A (112̄0) slab of LaPt₄Cu (No. 187) was studied in r²SCAN, where its surface formation energy equals 1.65 J m-2. Within HSE06, PbSn₂O₆ (No. 14) (carriers: electrons, level: amset-hse06, length: 40, thickness: 5, oxide: 1.5, gates: 1, supply: 1, off: -10) is found to have a sub-threshold swing S of the n-type device of 64 mV per decade, a NMOS DIBL of 24 mV/V, an electron mobility along the channel of 281 cm² V⁻¹ s⁻¹ and a polar optical phonon scattering rate of channel electrons of 33.3 per ps. Within r²SCAN, BaRu₂O₈ (No. 70) is found to have a computed energy band gap of 0.00 eV. Ga₂PSe (No. 156) was studied in r2SCAN+rVV10, where its cell volume per atom equals 22.2 A^3/atom. Sb4Se5S (R3m) was studied in r2SCAN+rVV10, where its incompressibility equals 36 GPa. Within r²SCAN, a (001) slab of Mg₂CdAs₂ (No. 73) is found to have a surface formation energy of 1.01 J m-2. Within r²SCAN, ordered K₀.₁₂₅Li₀.₈₇₅O (No. 164) is found to have a shear elastic modulus of 49.1 GPa and a modulus of elasticity of 120 GPa. SrTcO₃ (No. 140) was studied in r2SCAN with the gap of HSE06, with independent particles, where its k_film(365 nm) equals 1.53 and its optical constant n of the film at a wavelength of 365 nm equals 3.65. BaBiCuTe₃ (No. 62) (temperature: 300) was studied in Boltzmann equation in PET-MAD, on a structure that the potential relaxed and DFT didn't, where its mean LTC at 300 K (phonon Boltzmann equation, machine-learned force field) equals 0.68 W/mK, its BTE-calculated κ_latt in the direction of easiest heat flow at 300 K (ML interatomic potential) equals 1.06 W/mK, its κL along the lowest-κ direction at 300 K (MLIP, BTE) equals 0.43 W/mK, its ratio of maximum to minimum directional lattice thermal conductivity at 300 K from the Boltzmann transport equation with a machine learning interatomic potential equals 2.47, its direction-averaged LTC in the isotopically pure limit at 300 K (MLP-based phonon BTE) equals 0.68 W/mK and its mean relative phonon linewidth at 300 K (BTE, machine-learning potential) equals 4.43 %. Zn₂Si₅O₁₂ (No. 19) was studied in r²SCAN, where its calculated density equals 3.03 g cm⁻³, its energy relative to competing phases equals 17 meV per atom and its cohesive energy (E_coh) equals 5.90 eV atom⁻¹. Fe₅Ti₂WO₁₂ (No. 1) was studied in r2SCAN+U, where its enthalpy of formation equals -2.18 eV atom⁻¹. MgP₂ (No. 98) was studied in r²SCAN, where its shear elastic modulus equals 25 GPa and its modulus of elasticity equals 63 GPa. Within r²SCAN, ZrCd (P4/mmm) is found to have a computed energy band gap of 0.00 eV. Within HSE06, NaSbTe₂ (No. 166) is found to have a computed Eg^dir of 1.45 eV and a computed fundamental gap including spin–orbit effects of 0.97 eV. Experiment gives NaSbTe2 (alloy, Fm-3m) a band gap of 0.47 eV. Within Ziman's formula (on r2SCAN's electron-phonon coupling, with PBEsol's spin-orbit correction), Zr₄Mo₃Re₅ (No. 187) (spin-orbit: if heavy) is found to have a r2SCAN phonon-limited temperature coefficient of resistivity α at 300 K with any correction for spin-orbit coupling of 0.361 % per K. Within r2SCAN+U, LaMnGeO5 (Pbam) is found to have an enthalpy of formation of -2.63 eV atom⁻¹. Within r²SCAN, SrY₅P₂S₄ (No. 194) is found to have a 633 nm reflectivity contrast between light polarizations of 19 points, a mean interband contribution to Im ε between 800 and 2500 nm of 14.5, an average C_abs/V of a small sphere in water (λ = 700–1350 nm) of 35.0 μm² per μm³ and an average C_abs/V of a small sphere in water (λ = 400–700 nm) of 10.2 μm² per μm³. Ge3SbTe2 (P-3m1) was studied in r2SCAN+rVV10, where its total magnetic moment per atom equals 0.00 μB per atom. Within r²SCAN, W₅Mo₄Re₃C₁₂ (No. 174) is found to have a calculated density of 13.54 g cm⁻³, an energy relative to competing phases of 10 meV per atom, a cohesive energy (E_coh) of 7.48 eV atom⁻¹ and a density of states at the Fermi level of 0.17 per eV per atom. Within r2SCAN+rVV10, the (100) surface of HgSnS (P21/m) is found to have a surface formation energy of 0.27 J m-2. Within GGA-PBEsol, KZr₁₁N₁₂ (No. 164) is found to have a resistivity of a square wire of width 8 nm at 300 K of 28.1 uOhm cm. Within vdW-DF3-opt2, GeAs4 (R-3m) is found to have an enthalpy of formation of 0.11 eV atom⁻¹. Within GGA-PBEsol, LiSrO (No. 129) (wavelength: 633, thickness: 10) is found to have a lowest of the three principal plasma energies of 0.65 eV, a principal plasma energy ratio ħω_p,mid/ħω_p,max of 1, a width of the transparency window above the lowest plasmon of 0.78 eV, a reflectivity at 633 nm of 19 %, a localized surface plasmon resonance quality factor −ε1/ε2 at 633 nm of 0.00 and a L* of 52. SrPt₂As₂ (No. 14) (temperature: 600, bands: hse06, carriers: electrons, doping: 19) was studied in strained cells' levels (r2SCAN, without spin-orbit coupling), where its CBM deformation potential E_def equals 1.3 eV.